Within BLYP, CsAgF3 in Cmmm is found to have a DOS within ~0.4 eV of EF of 0.303 states/eV per atom.

Within r2SCAN+rVV10+SOC, Sc2Sn3Bi in I41/amd is found to have a DOS within ~0.4 eV of EF of 0.429 states/eV per atom.

BaPd2Ga(10-10) surface in P63/mmc (d_slab = 3.8 Å) was studied in DFT-r2SCAN, where its γ_surf equals 1.15 J/m².

Within DFT-HSE06, a thin (101)-oriented layer of LaPd4In2 (approximately 9 Å thick, indexed in the unit cell of the ordered structure) is found to have a work function φ of 4.34 eV.

orthorhombic perovskite ytterbium chromite was studied in DFT-PBEsol (remark: doubtful), where its a-axis lattice constant equals 5.491 angstrom and its lattice parameter c equals 5.113 angstrom. Measurements on YbCrO3 (Pnma) find a = 5.489, b = 7.471, c = 5.183 Å (powder, X-ray diffraction, on the paper's own axes).

Ru5Rh(11-20) surface in P-6m2 (d_slab = 5.4 Å) was studied in SOGGA (remark: doubtful: it includes the strain energy of another functional's geometry), where its γ_surf equals 3.85 J/m².

Within RPA@r2SCAN, LiY in Cmmm (remark: doubtful: it includes the strain energy of another functional's geometry) is found to have a mixing enthalpy (reference states: Li and Y, both in space group P63/mmc) of 135.0 meV/atom.

Within r2SCAN+rVV10, Ti4CoSn(101) surface in P4/mcc (d_slab = 4.0 Å) is found to have a calculated VBM–CBM gap of 0.00 eV.

Within DFT (LDA), NaLi2Nb3Rh3In3 in Imm2 (remark: doubtful) is found to have a CBM effective mass of 0.24 m0.

Pd5In2Ge(100) surface in Pbam (d_slab = 8.4 Å) was studied in rev-vdW-DF2, where its work function φ equals 4.65 eV.

Within BEEF-vdW, YZn3(001) surface in Pnma (d_slab = 9.9 Å) is found to have a DOS within ~0.2 eV of EF of 0.716 states/eV per atom.

Within SOGGA, Nb3MoCo8 in P3m1 is found to have a DOS within ~0.4 eV of EF of 1.568 states/eV per atom, a spin polarization ratio near the Fermi energy of -12.42 % and a largest single-site spin moment (m_max) of 1.180 μB.